Calculated properties

| Crystal | Symmetry | System | Method | Remark | Atomic volume [Å³ per atom] | measured |
|---|---|---|---|---|---|---|
| Ba2FeTaO6 | P4/mmm | - | MACE-MPA-0 (machine-learned potential) | not the ground state | 14 | - |
| YNaPb2S4 | P2/m | - | LDA | - | 23 | - |
| β-ditantalum nitride | - | -2.4% strain applied along the [1-100] axis | HSE12 | - | 13 | - |
| 1T-Gd₂CCl₂ | - | - | PET-OMat-S+D3(BJ) (machine-learned potential) | - | 22 | volume 23.20 Å³/atom (diffraction) |